{"compound": "ordered Cd0.5Hg0.25Mg0.25S", "space_group": "Pmm2", "method": "HSE06", "formation energy [eV per atom]": -0.85}
{"compound": "Sc2C", "space_group": "P63mc", "method": "HSEsol", "theoretical VBM–CBM gap [eV]": 0.00}
{"compound": "HfYN2", "space_group": "R-3m", "method": "r²SCAN", "phonon-limited in-plane resistivity ρ_ab at 300 K [uOhm cm]": 12.78, "phonon resistivity ρ_ph parallel to c at T = 300 K [uOhm cm]": 11.33, "λ": 0.443, "electron mean free path at 300 K [nm]": 10.02}
{"compound": "BeS", "space_group": "P42/mnm", "method": "GGA-PBEsol", "V/N [Å^3/atom]": 14.8}
{"compound": "MgAg2GeTe4", "space_group": "I-4", "method": "PET-MAD-S 1.6 (machine-learned potential)", "VRH shear modulus G [GPa]": 13.27, "Hill Young's modulus E_H [GPa]": 36.02, "stiffness matrix element C11 [GPa]": 53.75, "stiffness matrix element C12 [GPa]": 37.91, "stiffness matrix element C13 [GPa]": 36.77, "stiffness matrix element C33 [GPa]": 50.32}
{"compound": "ZrTl2Br6", "space_group": "R-3", "method": "M08-HX", "theoretical VBM–CBM gap [eV]": 5.98}
{"compound": "HgGaF4", "space_group": "P-1", "method": "r²SCAN+D3(BJ)", "remark": "without LO-TO splitting", "top zone-centre optical mode [1/cm]": 584}
{"compound": "Ta2ZnS6", "space_group": "P42/mnm", "method": "GGA-PBEsol", "wavenumber of the lowest-lying optical phonon at the Brillouin zone centre (negative if imaginary) [1/cm]": 10.63}
{"compound": "Mo6B3C", "space_group": "Amm2", "system": "-1% biaxial strain in the (001) plane", "method": "GGA-PBEsol", "remark": "without LO-TO splitting", "top zone-centre optical mode [1/cm]": 587}
{"compound": "Bi2RuLiO6", "space_group": "R3", "method": "SevenNet-l3i5 (machine-learned potential)", "remark": "not the ground state; without LO-TO splitting", "top zone-centre optical mode [1/cm]": 576}
{"compound": "Cu2SiSTeSe", "space_group": "P21", "method": "r²SCAN", "density ρ [g/cc]": 5.164, "average nearest-neighbour interatomic distance [angstrom]": 2.289, "unit-cell edge length a [angstrom]": 6.727, "b-axis length [angstrom]": 6.373, "lattice constant c [angstrom]": 6.749, "conventional unit cell angle β [deg]": 118.9}
{"compound": "ordered In0.5Al0.5P0.5Sb0.5", "space_group": "P2221", "method": "PET-MAD-S 1.6 (machine-learned potential)", "formation energy [eV per atom]": -0.32}
{"compound": "PbInSb", "space_group": "P3m1", "method": "r²SCAN", "unit-cell edge length a [angstrom]": 4.433, "lattice constant c [angstrom]": 5.482, "density ρ [g/cc]": 7.900, "average nearest-neighbour interatomic distance [angstrom]": 3.047, "average distance between Pb and its 6 nearest neighbours [angstrom]": 3.223}
{"compound": "Zn6ZrSc", "space_group": "P-6m2", "method": "OFR2", "remark": "doubtful: it includes the strain energy of another functional's geometry", "formation energy [eV per atom]": -0.31}
{"compound": "ZrSnNa2Te4", "space_group": "P2/m", "method": "PET-OMAD-S (machine-learned potential)", "remark": "without LO-TO splitting", "top zone-centre optical mode [1/cm]": 193}
{"compound": "BaCa2Ag", "space_group": "P4/mmm", "method": "MACE-MPA-0 (machine-learned potential)", "formation energy [eV per atom]": -0.14}
{"compound": "SnInNi3Se2", "space_group": "R-3m", "method": "PET-OMat-S (machine-learned potential)", "stiffness matrix element C44 [GPa]": 40.85, "ν (Hill average)": 0.305, "aggregate compressional wave velocity V_P [km s⁻¹]": 4.028, "transverse wave speed c_T in a polycrystalline solid [km s⁻¹]": 2.132, "Debye temperature from elastic wave velocities [K]": 273.4}
{"compound": "Zn4PdNi3As4", "space_group": "P-43m", "method": "HSE06", "V/N [Å^3/atom]": 15.5}
{"compound": "PbMnY", "space_group": "P63/mmc", "method": "HSE06", "DOS within ~0.2 eV of E_F [states/eV per atom]": 0.540, "spin polarisation of the electronic states near the Fermi level [%]": -40.55, "VRH shear modulus G [GPa]": 39.49, "Hill Young's modulus E_H [GPa]": 96.74, "stiffness matrix element C11 [GPa]": 109.2, "stiffness matrix element C12 [GPa]": 39.29}
{"compound": "In3ZrHf2Mg6", "space_group": "C2/m", "method": "HSE06", "V/N [Å^3/atom]": 21.2}
{"compound": "Bi2BaNa4", "space_group": "R-3m", "method": "HSE06", "formation energy [eV per atom]": -0.64}
{"compound": "ordered GaP0.5Sb0.5", "space_group": "C2/m", "method": "RPA@r²SCAN", "remark": "doubtful: it includes the strain energy of another functional's geometry", "formation energy [eV per atom]": -0.01}
{"compound": "ordered SrSi0.5Ge0.5O3", "space_group": "P21", "method": "r²SCAN+rVV10", "formation energy [eV per atom]": -2.90}
{"compound": "ordered In0.4Ga0.2Al0.4N", "space_group": "I-4m2", "method": "evGW@r²SCAN", "theoretical lowest direct bandgap [eV]": 2.209}
{"compound": "Ag2SiS3", "space_group": "Cc", "system": "at 4 GPa", "method": "HSE06", "theoretical lowest direct bandgap [eV]": 2.786}
{"compound": "L12 Rh3Ti", "system": "-1.5% uniaxial strain along [111]", "method": "BLYP", "V/N [Å^3/atom]": 14.8, "lab value": "unstrained Rh3Ti (Pm-3m): volume 13.96 Å³/atom (diffraction)"}
{"compound": "RhAs2", "space_group": "P21/c", "method": "HSE06", "theoretical VBM–CBM gap [eV]": 0.73, "lab value": "optical gap 1.15 eV (300 K, direct)"}
{"compound": "Al3Mg3Sb3SO2", "space_group": "Cm", "method": "r²SCAN+D3(BJ)", "remark": "doubtful: the cell's symmetry or starting geometry may have kept it from a lower structure", "formation energy [eV per atom]": -1.11}
{"compound": "AlCsC2O6", "space_group": "R-3", "method": "PBEsol+D3(BJ)", "formation energy [eV per atom]": -2.08}
{"compound": "Ba2Sb3AsBi2", "space_group": "P1", "method": "GGA-PBEsol", "V/N [Å^3/atom]": 33.8}
{"compound": "RhSc2Mg3", "space_group": "P4/mmm", "method": "LDA", "V/N [Å^3/atom]": 19.8}
{"compound": "NiPtIr2", "space_group": "I-4m2", "system": "-0.75% biaxial strain in the (001) plane", "method": "rMS-RPBEl", "V/N [Å^3/atom]": 13.3}